Formula, Symmetry, System, experiment, Theory, Result
ZnAs2, No. 14, (010) surface, -, r²SCAN+rVV10, surface energy per unit area 0.8 J/m2
Ti5Ni3, R-3m, -, -, r²SCAN+rVV10, ΔHf -0.3 eV atom⁻¹
Hf2ZrNi4Si4, No. 71, temperature: 300, -, r2SCAN meta-GGA, "four-phonon scattering rate of heat-carrying phonons normalized to their total rate at room temperature (Boltzmann equation, r2SCAN functional) 4.0 %; r2SCAN BTE mean free path Λ50 at 50% thermal conductivity accumulation at room temperature 98.2 nm"
L21 Co2HfAl, -, -, -, r2SCAN meta-GGA, shear modulus μ 108 GPa; Young's modulus 265 GPa
Ba3In2O6, I4/mmm, (001) surface, -, r2SCAN meta-GGA, surface energy per unit area 0.7 J/m2
Ga2GeS, No. 122, -, -, r2SCAN meta-GGA, volume per atom 22 Å³ per atom
RbSc2F7, No. 65, -, -, r2SCAN meta-GGA, mass per unit volume 3.58 g/cm3; decomposition energy ΔEd (compound minus competing phases) -10 meV per atom; crystal binding energy relative to isolated atoms 5.56 eV atom⁻¹
Lu3AlO6, No. 148, -, -, r2SCAN meta-GGA, ΔHf -3.7 eV atom⁻¹
ZrCu5, F-43m, -, -, r2SCAN meta-GGA, volume per atom 13 Å³ per atom
BiMg2FeO6, R3, -, -, HSE06 hybrid DFT, calculated direct gap Eg^dir 2.51 eV
24R-SiC, No. 160, -, "volume 10.37 Å³/atom (24-layer polytype, diffraction)", r2SCAN meta-GGA, volume per atom 10 Å³ per atom
NaAsS2, No. 14, -, -, r²SCAN+rVV10, shear modulus μ 11 GPa; Young's modulus 29 GPa